crystal & symmetry & experiment & theory & cell volume per atom [Å³/atom] \\
\hline
Ba$_5$Ta$_4$O$_{15}$ & P-3m1 & volume = 14.23 Å³/atom (diffraction) & BLYP & 15 \\
neodymium hexaboride & Pm-3m & volume = 10.05 Å³/atom (diffraction) & MS2 & 10 \\